DFT-PBE gives In2AuCl3 (indium gold chloride) (P-3m1, trigonal) a volume of 29 Å³ per atom.

DFT (LDA) gives NbTa2PS10 (Pmm2, orthorhombic) (1 GPa) (remark: doubtful: the cell's symmetry or starting geometry may have kept it from a lower structure) a volume of 21 Å³ per atom.

DFT-PBE predicts that intermetallic CaCdCo2Al8 (Cmmm, orthorhombic) has a volume of 18 Å³ per atom.

Stillinger-Weber (force field) predicts that Cd3SSeTe (Imm2, orthorhombic) has a volume of 29 Å³ per atom.

DFT-PBE gives SiC (Cm, monoclinic) a volume of 11 Å³ per atom. In the lab, SiC (R3m) shows a volume of 10.33 Å³/atom (diffraction).

MACE-MPA-0 (machine-learned potential) gives Hg5PbSeTe5 (P3m1, trigonal) a volume of 38 Å³ per atom.

DFT-PBE gives LiTaO3 (C2/c) (-1% biaxial strain in the (100) plane) a volume of 12 Å³ per atom. When unstrained LiTaO3 (R3c) is measured, the volume is 10.56 Å³/atom (diffraction).

DFT-PBEsol predicts that VCo2Ge (vanadium cobalt germanide) (Fm-3m, cubic) (12 GPa) has a volume of 11 Å³ per atom.